First-principles data

crystal & space group & case & functional & remark & result & experiment \\
\hline
ordered W₀.₇₅Mo₀.₂₅Se₂ & P-6m2 & (0001) surface & band alignment in G0W0 (on r2SCAN's bands) & - & ionisation energy of the most stable surface (G₀W₀) 5.58 eV; depth of the G0W0 quasiparticle conduction band edge below the vacuum level 4.18 eV & - \\
InSiSe₃ & R-3 & (0001) surface & band alignment in G0W0 (on r2SCAN's bands) & - & ionisation energy of the most stable surface (G₀W₀) 6.79 eV; electron affinity χ of the lowest-energy surface from G_0W_0 4.91 eV & - \\
Cs2(OH)Cl & P21/m & (11-2) surface & band alignment in G0W0 (on r2SCAN's bands) & about 0.4 eV more on a face of like energy; the crystal distorts in a learned potential & ionisation energy of the most stable surface (G₀W₀) 6.32 eV; depth of the G0W0 quasiparticle conduction band edge below the vacuum level -0.63 eV & - \\
NaSr₃NbO₆ & R-3c & (11-20) surface & band alignment in G0W0 (on r2SCAN's bands) & - & ionisation energy of the most stable surface (G₀W₀) 5.07 eV; depth of the G0W0 quasiparticle conduction band edge below the vacuum level -0.52 eV & - \\
Ca2Cl3F & Ibam & (211) surface & band alignment in G0W0 (on r2SCAN's bands) & - & ionisation energy of the most stable surface (G₀W₀) 9.13 eV; electron affinity χ of the lowest-energy surface from G_0W_0 1.01 eV & - \\
Ac3AlSe6 & Cmc21 & (110) surface & band alignment in G0W0 (on r2SCAN's bands) & - & ionisation energy of the most stable surface (G₀W₀) 6.46 eV; depth of the G0W0 quasiparticle conduction band edge below the vacuum level 3.08 eV & - \\
olivine magnesium orthogermanate & - & (100) surface & G0W0@r2SCAN, with the vacuum from r2SCAN & - & ionisation energy of the most stable surface (G₀W₀) 7.77 eV; electron affinity χ of the lowest-energy surface from G_0W_0 0.93 eV & - \\
NaBi5Nb4O18 & Cm & (010) surface & band alignment in G0W0 (on r2SCAN's bands) & from the mean of two faces 2.1 eV apart & ionisation energy of the most stable surface (G₀W₀) 6.86 eV; depth of the G0W0 quasiparticle conduction band edge below the vacuum level 2.64 eV & - \\
La3AlO6 & Cmc21 & (110) surface & band alignment in G0W0 (on r2SCAN's bands) & - & ionisation energy of the most stable surface (G₀W₀) 6.12 eV; depth of the G0W0 quasiparticle conduction band edge below the vacuum level -0.75 eV & - \\
K₃AsSe₃ & P2₁3 & (100) surface & band alignment in G0W0 (on r2SCAN's bands) & about 0.7 eV more on a face of like energy & ionisation energy of the most stable surface (G₀W₀) 5.40 eV; depth of the G0W0 quasiparticle conduction band edge below the vacuum level 1.44 eV & - \\
CdI2-type zirconium diselenide & - & (0001) surface & band alignment in G0W0 (on r2SCAN's bands) & - & ionisation energy of the most stable surface (G₀W₀) 6.64 eV; depth of the G0W0 quasiparticle conduction band edge below the vacuum level 5.33 eV & ZrSe2 (P-3m1): ionisation energy = 6.12 eV (single crystal, (001) face, photoemission), electron affinity = 5.02 eV ((001) face, photoemission threshold minus known band gap) \\
BaSeO₄ (barium selenate) & I4₁/a & (001) surface & G0W0@r2SCAN, with the vacuum from r2SCAN & - & ionisation energy of the most stable surface (G₀W₀) 9.01 eV; electron affinity χ of the lowest-energy surface from G_0W_0 1.72 eV & - \\
magnesium aluminate spinel & Fd-3m & (100) surface & band alignment in G0W0 (on r2SCAN's bands) & a learned potential puts a cut that couldn't be used 0.15 J/m² lower & ionisation energy of the most stable surface (G₀W₀) 8.81 eV; electron affinity χ of the lowest-energy surface from G_0W_0 -0.01 eV & - \\
Lu₂Be₂SiO₇ & P-42₁m & (100) surface & band alignment in G0W0 (on r2SCAN's bands) & about 0.6 eV more on a face of like energy & ionisation energy of the most stable surface (G₀W₀) 8.36 eV; electron affinity χ of the lowest-energy surface from G_0W_0 0.56 eV & - \\
HgGa₄Sb₄Te & R3m & (11-20) surface & band alignment in G0W0 (on r2SCAN's bands) & - & ionisation energy of the most stable surface (G₀W₀) 5.20 eV; depth of the G0W0 quasiparticle conduction band edge below the vacuum level 4.76 eV & - \\
DyMg4O(BO3)3 & Cm & (010) surface & band alignment in G0W0 (on r2SCAN's bands) & from the mean of two faces 1.0 eV apart; a learned potential puts a cut that couldn't be used 0.33 J/m² lower; the crystal distorts in a learned potential; 4f levels left out & ionisation energy of the most stable surface (G₀W₀) 9.01 eV; electron affinity χ of the lowest-energy surface from G_0W_0 1.58 eV & - \\
NaPb₃Cl₇ & Cmcm & (110) surface & band alignment in G0W0 (on r2SCAN's bands) & from the mean of two faces 0.4 eV apart; about 0.8 eV less on a face of like energy; the crystal distorts in a learned potential & ionisation energy of the most stable surface (G₀W₀) 8.48 eV; depth of the G0W0 quasiparticle conduction band edge below the vacuum level 3.07 eV & - \\
SrSiTeO₆ & P312 & (2-1-12) surface & band alignment in G0W0 (on r2SCAN's bands) & about 3.2 eV less on a face of like energy & ionisation energy of the most stable surface (G₀W₀) 9.01 eV; electron affinity χ of the lowest-energy surface from G_0W_0 2.30 eV & - \\
BaCa2Br6 & P-31m & (10-11) surface & band alignment in G0W0 (on r2SCAN's bands) & about 0.7 eV more on a face of like energy & ionisation energy of the most stable surface (G₀W₀) 9.28 eV; electron affinity χ of the lowest-energy surface from G_0W_0 1.85 eV & - \\
Mg4HgS5 & Cmc21 & (100) surface & band alignment in G0W0 (on r2SCAN's bands) & - & ionisation energy of the most stable surface (G₀W₀) 7.69 eV; depth of the G0W0 quasiparticle conduction band edge below the vacuum level 3.69 eV & - \\
rubicline (RbAlSi₃O₈) & - & (100) surface & band alignment in G0W0 (on r2SCAN's bands) & - & ionisation energy of the most stable surface (G₀W₀) 10.13 eV; electron affinity χ of the lowest-energy surface from G_0W_0 1.46 eV & - \\
Rb2SnSi3O9 & P63/m & (10-10) surface & band alignment in G0W0 (on r2SCAN's bands) & - & ionisation energy of the most stable surface (G₀W₀) 8.61 eV; electron affinity χ of the lowest-energy surface from G_0W_0 1.09 eV & - \\
NaPF₆ (sodium hexafluorophosphate) & Fm-3m & (100) surface & band alignment in G0W0 (on r2SCAN's bands) & - & ionisation energy of the most stable surface (G₀W₀) 13.54 eV; electron affinity χ of the lowest-energy surface from G_0W_0 -0.07 eV & - \\
SrSeO₄ (strontium selenate) & P2₁/c & (010) surface & band alignment in G0W0 (on r2SCAN's bands) & about 0.4 eV more on a face of like energy & ionisation energy of the most stable surface (G₀W₀) 9.50 eV; depth of the G0W0 quasiparticle conduction band edge below the vacuum level 2.15 eV & - \\
Ba₂Bi₂O₅ & P2₁/c & (100) surface & band alignment in G0W0 (on r2SCAN's bands) & - & ionisation energy of the most stable surface (G₀W₀) 5.79 eV; depth of the G0W0 quasiparticle conduction band edge below the vacuum level 2.58 eV & - \\
thortveitite-type scandium pyrogermanate & - & (110) surface & band alignment in G0W0 (on r2SCAN's bands) & - & ionisation energy of the most stable surface (G₀W₀) 9.46 eV; electron affinity χ of the lowest-energy surface from G_0W_0 2.27 eV & - \\
BaBAsO5 & P3121 & (10-10) surface & band alignment in G0W0 (on r2SCAN's bands) & - & ionisation energy of the most stable surface (G₀W₀) 9.14 eV; depth of the G0W0 quasiparticle conduction band edge below the vacuum level 1.87 eV & - \\
Ba₃V₂O₈ (barium orthovanadate) & R-3m & (0001) surface & band alignment in G0W0 (on r2SCAN's bands) & - & ionisation energy of the most stable surface (G₀W₀) 5.86 eV; electron affinity χ of the lowest-energy surface from G_0W_0 -0.30 eV & - \\
strontium vanadate fluorapatite (Sr₅V₃O₁₂F) & - & (0001) surface & band alignment in G0W0 (on r2SCAN's bands) & - & ionisation energy of the most stable surface (G₀W₀) 7.42 eV; electron affinity χ of the lowest-energy surface from G_0W_0 0.74 eV & - \\
ordered ZnSe₀.₅S₀.₅ & P-4m2 & (100) surface & band alignment in G0W0 (on r2SCAN's bands) & - & ionisation energy of the most stable surface (G₀W₀) 6.99 eV; depth of the G0W0 quasiparticle conduction band edge below the vacuum level 3.86 eV & - \\
Al3BN4 & Cm & (010) surface & band alignment in G0W0 (on r2SCAN's bands) & the crystal distorts in a learned potential & ionisation energy of the most stable surface (G₀W₀) 6.99 eV; electron affinity χ of the lowest-energy surface from G_0W_0 1.01 eV & - \\
KTbSe₄ & P4/nbm & (001) surface & band alignment in G0W0 (on r2SCAN's bands) & 4f levels left out & ionisation energy of the most stable surface (G₀W₀) 2.19 eV; depth of the G0W0 quasiparticle conduction band edge below the vacuum level 0.43 eV & - \\